HSE06 gives triiron aluminide (P6$_3$/mmc, hexagonal) (remark: doubtful: it includes the strain energy of another functional's geometry) a formation energy of -0.11 eV/atom. Measurements on Fe3Al (Fm-3m) find a formation enthalpy of -78 kJ/mol (assessed experimental data).
LDA+U predicts that VB$_2$F$_8$ (C2/m, monoclinic) has a highest spin magnetic moment among all atomic sites of 2.657 μB.
r²SCAN gives the (010) surface of TaNb2Mo3 (Amm2) (6.4 Å film) a γ$_{surf}$ of 3.30 J/m^2.
HSE06 gives NaLiTe(100) surface (Pnma, orthorhombic) (11.4 Å thick film) a calculated VBM–CBM gap of 2.39 eV.